Within r²SCAN+D4, SbAsOSeS (#14) is found to have a density of 4.56 g/cm³.

Li2ZnF4 (Fd-3m) was studied in r2SCAN, where its calculated band gap equals 5.84 eV.

Ga<sub>18</sub>Mg<sub>11</sub>S<sub>36</sub> (#1) was studied in HSE06, where its calculated least direct gap equals 3.80 eV.

Within HSE06, BaSbF<sub>7</sub> (#2) is found to have a calculated least direct gap of 5.67 eV.

A (10-3)-oriented surface of ordered GaSb<sub>0.2</sub>As<sub>0.8</sub> (#4) was studied in r²SCAN+rVV10, where its surface energy equals 0.70 J/m2.

Within an estimate of Ce³⁺'s light (PBEsol ΔSCF and a learned potential's force constants), Al<sub>6</sub>CaSrLi<sub>2</sub>N<sub>8</sub> (#84) is found to have an estimated Stokes shift of Ce³⁺ of 0.16 eV and an estimated width of each of Ce³⁺'s two emission bands at 300 K of 173 meV.

NiBO3 (R-3) was studied in r2SCAN, where its density equals 4.74 g/cm³, its energy above competing phases equals 33 meV/atom and its cohesive energy equals 5.65 eV/atom.

Within r2SCAN, HfMgRb<sub>2</sub>O<sub>2</sub>F<sub>4</sub> (#123) is found to have a volume of 14.1 Å³/atom.

Within HSE06 with spin-orbit coupling where it matters, over all directions, Al<sub>2</sub>CdMg<sub>2</sub>BaGe<sub>2</sub>O<sub>10</sub>F<sub>2</sub> (#5) (carriers: electrons) is found to have an electron effective mass of 0.43 m_e.

A (211)-oriented surface of Sn<sub>2</sub>BeMgP<sub>4</sub> (#82) was studied in r2SCAN, where its surface energy equals 0.89 J/m2.

Within r2SCAN, Sc<sub>2</sub>Pt<sub>8</sub>Si<sub>3</sub>Bi<sub>2</sub> (#64) is found to have a magnetic moment of 0.00 μB/atom.

Within PBEsol, NaSr<sub>2</sub>S<sub>2</sub>O<sub>9</sub>H (#144) is found to have a volume of 13.2 Å³/atom.

Within r2SCAN, Li<sub>12</sub>Na<sub>2</sub>KCsSi<sub>4</sub>O<sub>16</sub> (#87) is found to have a bulk modulus of 73 GPa.

Within an optimally tuned hybrid (PBE-based), Rb2CdZnH2Te2 (P21/m) is found to have a tuned share of exact exchange at short range of 34.9 % and a spread of the Wannier function that it's tuned on of 3.32 Å².

Within DD-r²SCANH with spin-orbit coupling, Ba2ZrNbO6 (R3) is found to have a calculated band gap of 2.34 eV.

Within r2SCAN, Pd<sub>3</sub>Zr<sub>25</sub>Ge<sub>12</sub> (#162) is found to have a volume of 19.9 Å³/atom.

Within an independent-particle absorption spectrum (r²SCAN, shifted to HSE06's gap), GaZnCaSr<sub>2</sub>AsO<sub>4</sub> (#129) (gap: HSE06, wavelength: 589, thickness: 500) is found to have a calculated height of the onset of absorption above the band gap of 0.07 eV, a refractive index at 589 nm of 2.48 and a birefringence at 589 nm of 0.116.

Within r²SCAN+rVV10, AlCd<sub>2</sub>AgSe<sub>4</sub> (#121) is found to have a density of 5.33 g/cm³, an energy above competing phases of -1 meV/atom and a cohesive energy of 3.26 eV/atom.

Al<sub>4</sub>CoFe<sub>3</sub> (#123) was studied in r2SCAN, where its largest atomic moment equals 2.19 μB, its magnetisation equals 0.12 T and its size of the spin polarisation at Fermi level equals 8 %.

AcLa<sub>2</sub>BC<sub>2</sub>N (#63) was studied in r2SCAN, where its volume equals 18.5 Å³/atom.

CdNaBr<sub>3</sub> (#148) was studied in HSE06, where its formation energy equals -1.28 eV/atom.

The (110) surface of Sr3BN3 (P4/mmm) was studied in r²SCAN+rVV10, where its ionization potential equals 2.42 eV.

Within r2SCAN, Sc4As3Te (Cmmm) is found to have a volume of 21.7 Å³/atom.

Sr16BeCr7W8O48 (I4/m) was studied in r²SCAN+U, where its largest atomic moment equals 2.38 μB, its magnetisation equals 0.10 T and its lead of parallel spins over the best other order equals -78 meV per magnetic atom.